Simulation summary

When a substitutional Sn impurity at the As site in NaNiAsO<sub>4</sub> (space group R-3) (1 of 6 replaced) is calculated with HSE06, the unit-cell parameter a is 5.008 Å, the c is 26.43 Å, the mean dopant-site bond length (CN = 4) is 1.948 Å and the volume change per atom is 1.342 %.

When Mg<sub>4</sub>IrCu<sub>2</sub> (space group R-3m) is calculated with r2SCAN, the average volume per atom is 17 Å³/atom.

When a substitutional S impurity at the O site (site 2 of 3) in orthorhombic Ba<sub>2</sub>In<sub>2</sub>O<sub>5</sub> (1 of 20 replaced) is calculated with r2SCAN+rVV10, the computed largest spacing between adjacent energy levels near the Fermi level is 1.278 eV and the computed energy of the lowest unoccupied state relative to the highest occupied state is 1.278 eV. Experiment gives Ba2In2O5 (Ima2) an optical gap of 2.94 eV (at an unstated temperature, by diffuse reflectance spectroscopy, on a polycrystal).

When the neutral C self-interstitial in Zr<sub>4</sub>AlC<sub>3</sub> (space group P6<sub>3</sub>/mmc) (48 atoms/cell) is calculated with LDA, the density of states N(E) averaged over approximately E<sub>F</sub> ± 0.4 eV is 0.268 states/eV per atom.